thorium brannerite (ThTi2O6): theory against experiment

Highest zone-center phonon (calculated without LO-TO splitting): calculated: HSE06 777 cm⁻¹; SevenNet-l3i5 (machine-learned potential) 735.8 cm⁻¹; r2SCAN+rVV10 769 cm⁻¹; r2SCAN 763 cm⁻¹; PBEsol 750.9 cm⁻¹ | expt.: 765 cm⁻¹ (brannerite (monoclinic), ceramic, Raman spectroscopy)
Density: calculated: PBE 5.96 g/cm³; r2SCAN 6.066 g/cm³; r2SCAN+U 6.04 g/cm³; r2SCAN+D4 6.11 g/cm³; PBEsol 6.16 g/cm³; HSE06 6.11 g/cm³; r2SCAN+rVV10 6.12 g/cm³ | expt.: 6.13 g/cm³ (synthetic, calcined hydroxides, X-ray diffraction); 6 g/cm³ (β, brannerite, single crystal, directly measured); 6.08 g/cm³ (synthetic, solid-state reaction at 1610 C, X-ray diffraction)
Volume: calculated: SevenNet-l3i5 (machine-learned potential) 13.17 Å³/atom; PBE 13.12 Å³/atom; PBEsol 12.7 Å³/atom; HSE06 12.79 Å³/atom; r2SCAN 12.89 Å³/atom; r2SCAN+D4 12.8 Å³/atom; r2SCAN+U 12.94 Å³/atom; SevenNet-0 (machine-learned potential) 13.2 Å³/atom; SG4 12.72 Å³/atom; MACE-MPA-0 (machine-learned potential) 13.22 Å³/atom; r2SCAN+rVV10 12.78 Å³/atom | expt.: 12.86 Å³/atom (diffraction); 12.84 Å³/atom (diffraction)
Formation energy: calculated: MACE-MPA-0 (machine-learned potential) -3.503 eV/atom; r2SCAN+D4 -3.664 eV/atom; r2SCAN+rVV10 -3.659 eV/atom; PBEsol -3.406 eV/atom; r2SCAN -3.615 eV/atom; r2SCAN+U -3.63 eV/atom; SevenNet-0 (machine-learned potential) -3.373 eV/atom; HSE06 -3.487 eV/atom; PBE -3.328 eV/atom | expt.: -3097 kJ/mol, or -3.566 eV/atom (formation enthalpy, 298 K, oxide melt drop solution calorimetry); -3095 kJ/mol, or -3.5642 eV/atom (formation enthalpy, brannerite, drop solution calorimetry)